Simulation summary

GGA-PBEsol gives Cu2PbGeS4 in I-4, #82 a hole conductivity effective mass (directional harmonic mean) of 0.820 m₀.

PW91 gives beta-Ge3N4 in P63/m (remark: doubtful) a hole conductivity effective mass (directional harmonic mean) of 6.748 m₀.

rSCAN gives Ge2As2Te5 in P-3m1, #164 (+1.6% biaxial strain in the (0001) plane, other dimensions held) (remark: doubtful: the gap is so narrow that the bands may be inverted) a hole conductivity effective mass (directional harmonic mean) of 0.137 m₀.

r²SCAN gives NaLiS2 in P3m1 a hole conductivity effective mass (directional harmonic mean) of 1.367 m₀.

GGA-PBE predicts that Na4ZrCO6 in C2, #5 (remark: doubtful) has a hole conductivity effective mass (directional harmonic mean) of 3.760 m₀.

GFN1-xTB (tight binding) gives B3N2P in Cm (+2.4% uniaxial strain along [010]) a hole conductivity effective mass (directional harmonic mean) of 0.707 m₀, an E_strained − E_unstrained of 7.453 meV/atom and a σ (uniaxial, tension positive) of 12.41 GPa.

r2SCAN+D3(BJ) predicts that H2TeO4 in P212121 (-2.25% biaxial strain in the (001) plane, other dimensions held) (remark: doubtful) has a hole conductivity effective mass (directional harmonic mean) of 4.976 m₀.

r²SCAN gives Ge2SnN4 in Pm, #6 (remark: doubtful) a hole conductivity effective mass (directional harmonic mean) of 3.522 m₀.

r²SCAN gives double perovskite Cs2AgInF6 in Fm-3m (remark: doubtful) a hole conductivity effective mass (directional harmonic mean) of 2.131 m₀.

GGA-PBEsol gives Ba3ZrHf2O9 in P4/mmm, #123 (on the lattice of Ba3ZrTi2O9) (remark: doubtful) a hole conductivity effective mass (directional harmonic mean) of 1.141 m₀.

PBEsol+D3 gives Lu3CuS3Te2 in P-62m, #189 a hole conductivity effective mass (directional harmonic mean) of 0.650 m₀.

PBEsol+D3 gives Ga2AlN3 in Imm2, #44 (+2% uniaxial strain along [010]) a hole conductivity effective mass (directional harmonic mean) of 0.478 m₀.

DFT-LDA gives LaBiAl2O6 in P4/nbm a hole conductivity effective mass (directional harmonic mean) of 1.040 m₀ and a ΔE vs. I-42m order of 3.810 meV/atom.

r²SCAN predicts that Sr4ZrHf3O12 in Pmmm (at 2 GPa) (remark: doubtful) has a hole conductivity effective mass (directional harmonic mean) of 1.244 m₀.

GGA-PBEsol gives BaSrTi2O6 in Fm-3m, #225 (+2.4% biaxial strain in the (001) plane) (remark: doubtful) a hole conductivity effective mass (directional harmonic mean) of 1.159 m₀.

optB88-vdW gives Pb2ZrSnO6 in Pmm2, #25 (+0.5% biaxial strain in the (001) plane) (remark: doubtful) a hole conductivity effective mass (directional harmonic mean) of 0.712 m₀.

GGA-PBE predicts that cubic BaF2 in Fm-3m, #225 (remark: doubtful) has a hole conductivity effective mass (directional harmonic mean) of 4.209 m₀.

GGA-PBEsol gives Pb2SSe in P3m1 a hole conductivity effective mass (directional harmonic mean) of 0.258 m₀, a c11 of 55.17 GPa, a c12 of 57.39 GPa, a c13 of 10.43 GPa and a c33 of 72.37 GPa.

GGA-PBE gives WMo3S4Te4 in Pm, #6 (-1.5% biaxial strain in the (001) plane) a hole conductivity effective mass (directional harmonic mean) of 1.996 m₀.

DFT-LDA gives beta-BiI in C2/m, #12 a hole conductivity effective mass (directional harmonic mean) of 0.384 m₀.

DFT-LDA gives CsBaI3 in Pm-3m, #221 (remark: doubtful) a hole conductivity effective mass (directional harmonic mean) of 1.377 m₀.

GLLB-SC predicts that AlB7N8 in Cm, #8 (remark: doubtful) has a hole conductivity effective mass (directional harmonic mean) of 1.167 m₀.

In the lab, NiWO4 (P2/c) shows an ordered moment of 2.25 μB (for Ni, by neutron diffraction, on a single crystal). PW91 gives monoclinic NiWO4 (-0.75% biaxial strain in the (001) plane) a hole conductivity effective mass (directional harmonic mean) of 2.312 m₀ and a maximum local spin moment of 1.546 μB.

r²SCAN predicts that Pb3SeO6 in Cmcm, #63 (remark: doubtful) has a hole conductivity effective mass (directional harmonic mean) of 3.989 m₀.